Simulation summary

LaRu₂P₂ in I4/mmm
functional: LAK
atomic volume: 18.4 Å³ per atom

AlTaO4 in P-1, P-1 order with 53% unlike pairs
functional: PBEsol
remark: doubtful: it includes the strain energy of another functional's geometry
energy relative to the C2/m ordering: 51.20 meV per atom

GeSi5N8 in Pm, -1.5% uniaxial strain along [010]
functional: PBE
atomic volume: 10.8 Å³ per atom

Ni₁₀Zn₃Si₃ in Amm2
functional: LDA
remark: doubtful: it includes the strain energy of another functional's geometry
E_f: -0.42 eV/atom

Hf4PtS8TeSe, sheet, +0.75% biaxial strain in its plane
functional: HSE06@PBE
remark: doubtful: the k-points may have missed a band edge, or a crossing of bands
electron affinity: 4.73 eV

KSn₄P₃O₁₂ in R3c, biaxially strained by +2.4% in the (0001) plane, cell otherwise fixed
functional: SevenNet-l3i5 (machine-learned potential)
remark: doubtful: this method may have relaxed the cell to another structure than the given one
E(ε) − E(0): 1.867 meV per atom
mean biaxial stress (tension positive): 0.592 GPa

Li₂Cl₃ in R3̄c
functional: LAK
remark: doubtful: it includes the strain energy of another functional's geometry
E_f: -1.49 eV/atom

Mg₆WSO₁₂ in R3̄
functional: HSE06@PBE
computed minimum direct band gap: 5.066 eV

BaSrHfZrO6 in P2/m, at 8 GPa
functional: RPBE
atomic volume: 14.2 Å³ per atom

cupric oxide in P4₂/mmc, biaxially strained by +3% in the (001) plane, cell otherwise fixed
functional: LDA
mean density of states in a window of roughly ±0.2 eV centred on E_F: 0.535 states/eV per atom
Fermi-surface average of v_F: 3.094 10⁵ m/s
E(ε) − E(0): 18.43 meV per atom
mean biaxial stress (tension positive): 8.802 GPa

InGa3O6 in R3, -0.8% biaxial strain in the (0001) plane
functional: PET-OMAD-S (machine-learned potential)
atomic volume: 10.3 Å³ per atom

Li₂PdO₂ in C2/m
functional: r2SCAN
remark: doubtful: it includes the strain energy of another functional's geometry
energy relative to the Immm ordering: 258.0 meV per atom

zinc-blende hafnium carbide
functional: PET-OMat-S (machine-learned potential)
E_f: -0.38 eV/atom
observed: HfC (Fm-3m): formation enthalpy -209.6 kJ/mol

hafnium germanate in P4/mmm
functional: MACE-MPA-0 (machine-learned potential)
atomic volume: 10.2 Å³ per atom
observed: HfGeO4 (I41/a): volume 10.34 Å³/atom (diffraction)

ordered CdS₀.₂Se₀.₈ in R3m
functional: PBE
remark: doubtful: it includes the strain energy of another functional's geometry
E_f: -0.63 eV/atom

ordered GeS₀.₅Se₀.₅ in Pmn2₁
functional: LDA
m_e*: 0.28 m0

B2 nickel monoaluminide
functional: PBE
unit cell dimension a: 2.895 Å
D_calc: 5.862 g/cc
mean nearest-neighbor separation: 2.507 Å
observed: a = 2.88 Å (CsCl type, 298 K), density 5.88 g/cm³ (polycrystal, 99.5% dense, field-sintered)

WReS₂Te₂ in Pm
functional: LDA
remark: doubtful: it includes the strain energy of another functional's geometry
E_f: -0.40 eV/atom

ZrGe₂Si₃N₈ in Pm
functional: PBEsol
relative permittivity ε_r (electronic contribution, averaged over directions): 5.332

AgCu₂Al₂ in R3m
functional: r2SCAN
mean density of states in a window of roughly ±0.2 eV centred on E_F: 0.272 states/eV per atom

MnSe in R-3m, +1.5% biaxial strain in the (0001) plane, other dimensions held
functional: PBEsol
net magnetic moment μ: 0.00 μ_B/atom

InGaAl₄P₆ in C222, +0.75% [010] uniaxial strain
functional: GFN1-xTB (tight binding)
E(ε) − E(0): 0.237 meV per atom
tension-positive uniaxial stress: 0.464 GPa

scandium aluminate in R32
functional: MACE-MPA-0+D3(BJ) (machine-learned potential)
compression modulus: 198 GPa
observed: ScAlO3 (GdFeO3-type perovskite, Pnma): bulk modulus 218 GPa (isothermal, from high-pressure compression)

Cs₂ZrF₄Br₂ in P4/mmm, +2% [001] uniaxial strain
functional: SCAN
remark: doubtful
Fermi-level density of states: 0.424 states/eV per atom